{"formula": "Mg2CrFeAl2O8", "sg": "Imm2", "xc": "r2SCAN", "remark": "not the ground state", "E_form [eV/atom]": -2.66}
{"formula": "spinel TiS2", "observed": "TiS2 (P-3m1): formation enthalpy -426.9 kJ/mol (powder, combustion calorimetry)", "xc": "r2SCAN", "E_form [eV/atom]": -1.51}
{"formula": "HfZrB4", "sg": "P6/mmm", "xc": "r2SCAN+SOC", "remark": "doubtful: it includes the strain energy of another functional's geometry", "E_form [eV/atom]": -1.07}
{"formula": "CaMgCu4Si2Se6Te2", "sg": "Cm", "xc": "r2SCAN", "E_form [eV/atom]": -0.63}
{"formula": "HfTiRu", "sg": "Cmcm", "xc": "LAK", "remark": "doubtful: it includes the strain energy of another functional's geometry", "E_form [eV/atom]": -0.51}
{"formula": "PdNiIn3", "sg": "P-3m1", "xc": "rMS-RPBEl", "remark": "doubtful: it includes the strain energy of another functional's geometry", "E_form [eV/atom]": -0.34}
{"formula": "Ni3Cu", "sg": "R-3m", "xc": "PET-OMat-S (machine-learned potential)", "E_form [eV/atom]": 0.02}
{"formula": "BaCuSi", "sg": "P4/nmm", "xc": "r2SCAN+SOC", "remark": "doubtful: it includes the strain energy of another functional's geometry", "E_form [eV/atom]": -0.32}
{"formula": "MgSc2In", "sg": "Pmmm", "xc": "vdW-DF-cx", "remark": "doubtful: it includes the strain energy of another functional's geometry", "E_form [eV/atom]": -0.28}
{"formula": "Ru4CoIr7", "sg": "C2", "xc": "r2SCAN", "remark": "doubtful: a missing or small moment may come from starting with too little spin, or none", "E_form [eV/atom]": 0.01}
{"formula": "LuLi3Ag2", "sg": "C2/m", "xc": "PBEsol", "E_form [eV/atom]": -0.09}
{"formula": "La4YAu5", "sg": "P4/mmm", "xc": "SevenNet-0 (machine-learned potential)", "E_form [eV/atom]": -0.81}
{"formula": "VIr2Te3Se3", "sg": "Cm", "xc": "r2SCAN", "E_form [eV/atom]": -0.43}
{"formula": "Mo2Ta3NbAl2C6", "sg": "Pm", "xc": "r2SCAN", "E_form [eV/atom]": -0.30}
{"formula": "Cu3AuAg2In4Sn2", "sg": "Fmm2", "xc": "r2SCAN", "E_form [eV/atom]": -0.02}
{"formula": "Ca2Pd2Ge", "sg": "C2/c", "xc": "rev-vdW-DF2", "remark": "doubtful: it includes the strain energy of another functional's geometry", "E_form [eV/atom]": -0.76}